Computed values

Within GGA-PBEsol, Pb2SnSiP4 (space group I-4) (remark: doubtful: the cell is unstable against strain in DFT) is found to have an elastic stiffness coefficient c11 of 114.8 GPa, an elastic stiffness coefficient c12 of 62.02 GPa, an elastic stiffness coefficient c13 of 37.61 GPa, an elastic stiffness coefficient c33 of 37.33 GPa and an elastic stiffness coefficient c44 of 15.72 GPa. Within GGA-PBEsol, NaHoO2 (space group R-3m) is found to have an average volume per atom of 13.5 Å³/atom. NbTe3 (space group Cmcm) was studied in HISS+SOC, where its density of electronic states g(E) within roughly 0.2 eV on either side of the Fermi level equals 0.333 states/eV per atom. Nb7Mo (space group P4/mmm) was studied in GGA-PBEsol, where its computed energy band gap equals 0.00 eV. Experimentally, Kr (solid, Fm-3m) at ambient pressure has a density of 2823 kg/m³ (117 K). krypton (space group P63/mmc) (at 8 GPa) was studied in HSE06+D3, where its theoretical density equals 4.793 g/cm³, its average nearest-neighbor distance ⟨dNN⟩ equals 3.450 Å and its shortest Kr nearest-neighbor distance equals 3.450 Å. Within HSE, CsHg (space group Pm-3m) is found to have an average volume per atom of 51.9 Å³/atom. Within SevenNet-0 (machine-learned potential), Y2Pd6In (space group P-3m1) is found to have a Hill-averaged shear modulus GH of 9.06 GPa, an E_VRH of 26.39 GPa, an elastic stiffness coefficient c11 of 135.4 GPa, an elastic stiffness coefficient c12 of 92.52 GPa, an elastic stiffness coefficient c13 of 87.53 GPa and an elastic stiffness coefficient c33 of 113.9 GPa. Within DD-RSH-CAM, CAl4Cl6O (space group R3m) (at 1 GPa) is found to have a computed energy band gap of 4.46 eV. Within HSE, bismuth oxyselenide (space group I4/mmm) (-2.4% uniaxial strain along [100], other dimensions held) is found to have a computed energy band gap of 1.21 eV. Ba3GaO (space group Pm-3m) was studied in r²SCAN, where its density of electronic states g(E) within roughly 0.2 eV on either side of the Fermi level equals 0.936 states/eV per atom. Within r²SCAN, Ca2InGaN2 (space group P4mm) is found to have a computed energy band gap of 0.00 eV. BaHgAsF (space group P4/nmm) (on the lattice of BaCdAsF) was studied in HSEsol, where its computed minimum vertical band gap equals 0.204 eV. Within MACE-MPA-0 (machine-learned potential), CaNbVO6 (space group P-1) (P-1 order with 67% unlike pairs) is found to have a bulk modulus of 84 GPa. Within r²SCAN, BaScAgSe3 (space group P21/m) (+1.6% biaxial strain in the (001) plane) is found to have an electron band mass of 0.57 m_0. Ca5Ag4Al (space group P4/mmm) was studied in PET-OMAD-S (machine-learned potential) (remark: without LO-TO splitting), where its maximum zone-center phonon frequency (no LO-TO splitting) equals 215 cm⁻¹. Experimentally, FeSi (B20 cubic chiral, P213) at ambient pressure has a band gap of 0.06 eV (single crystal, electrical resistivity). Within GW (G₀W₀@PBE), naquite (iron monosilicide) (at 4 GPa) is found to have a computed energy band gap of 0.28 eV.